Simulation summary

tetragonal In₂NiCo (space group #123)
functional: r²SCAN
atomic volume: 15.2 Å3/atom

orthorhombic SnTi₂Ba₃O₉ (space group #65), biaxially strained by +1.5% in the (010) plane
functional: PBEsol
lattice parameter along the a axis: 5.778 Å
length of lattice vector b: 16.93 Å
lattice parameter c: 4.098 Å
D_calc: 6.382 g/cc
average nearest-neighbor distance ⟨d_NN⟩: 2.157 Å
shortest center-to-vertex distance in the Ba coordination polyhedron: 2.742 Å

KBi2 (space group Fd-3m)
functional: PBE
atomic volume: 37.1 Å3/atom

CaAl2 (space group I4/mmm)
functional: PBEsol
atomic volume: 21.7 Å3/atom
measured: CaAl2 (Fd-3m): volume = 21.49 Å³/atom (diffraction)

triclinic Hf₄SO₇ (space group #1), uniaxial strain ∥ [010]: +1%
functional: LDA
atomic volume: 11.5 Å3/atom

fcc Ni
functional: PBE
elastic tensor component C12: 159.7 GPa
elastic tensor component C44: 132.9 GPa
largest local spin magnetic moment μ_spin: 0.721 Bohr magnetons
Poisson's ratio (Hill): 0.290
longitudinal sound velocity v_l (polycrystalline): 6.089 km/s
polycrystalline shear wave velocity: 3.309 km/s
measured: C12 = 155 GPa (single crystal, mean of published measurements), C44 = 124.7 GPa (fcc), ordered moment = 0.6 μB (fcc, for Ni, 0 K, neutron diffraction), Poisson's ratio = 0.31 (293 K), longitudinal speed of sound = 5814 m/s (293 K, unmagnetized, hard), transverse speed of sound = 3.15 km/s (298 K, isotropic average from elastic moduli)

monoclinic Sn₂Hg₆Se₇Te (space group #6)
functional: PET-OMAD-S (machine-learned potential)
K_0: 42 GPa

Nb2Ni12P7 (space group P-6)
functional: PBE
largest local spin magnetic moment μ_spin: 0.000 Bohr magnetons

hexagonal NbTaN₂ (space group #189)
functional: PBE
theoretical energy gap: 0.00 eV

tetragonal Hf₂GeSiO₈ (space group #119)
functional: PBEsol
D_calc: 7.300 g/cc
average nearest-neighbor distance ⟨d_NN⟩: 1.759 Å
lattice parameter along the a axis: 6.610 Å
lattice parameter c: 6.098 Å
avg. NN distance at the Ge site (4 neighbors): 1.739 Å

orthorhombic AlRbO₂ (space group #33)
functional: HSE06@PBE
theoretical energy gap: 5.37 eV

rhombohedral PbSi₄C₅ (space group #160), uniaxial strain ∥ [0001]: -1%
functional: PBE
atomic volume: 11.9 Å3/atom

tetragonal Au₅HI₄ (space group #139), same cell size and shape as Au₅HBr₄
functional: LDA
electronic DOS in a window of about ±0.2 eV centered on the Fermi energy: 0.079 states/eV per atom

TiIrO4 (space group P21/c), -1.5% uniaxial strain along [001]
functional: PBEsol
maximum first-shell bond length around oxygen: 2.015 Å
average lateral strain: 0.572 %

trigonal Ge₂Au₂Te₅ (space group #164)
functional: SCAN
remark: doubtful
electronic DOS in a window of about ±0.2 eV centered on the Fermi energy: 0.380 states/eV per atom

SiO2 (space group P6222)
functional: LDA
remark: doubtful: it includes the strain energy of another functional's geometry
formation enthalpy: -3.03 eV/atom
measured: SiO2 (phase not stated): formation enthalpy = -910.7 kJ/mol (298 K)